Computed values

With HSE06 hybrid DFT, we obtain for Eu₄STe₃ (C2/m, No. 12) a largest spin moment on one atom of 6.962 μB.
Calculations on Cs₂KMoBrF₅ (I4mm, No. 107) with DFT-LDA yield a largest spin moment on one atom of 2.514 μB.
Calculations on LiCrO2 (P2/c) with HSE06 hybrid DFT yield a largest spin moment on one atom of 2.543 μB. In the lab, LiCrO2 (R-3m) shows an ordered moment of 2.68 μB (for Cr, neutron diffraction).
With DD-RSH-CAM, we obtain for manganese hexafluorotitanate (Fm3̄m, No. 225) (uniaxial strain ∥ [111]: -2%) a largest spin moment on one atom of 4.565 μB.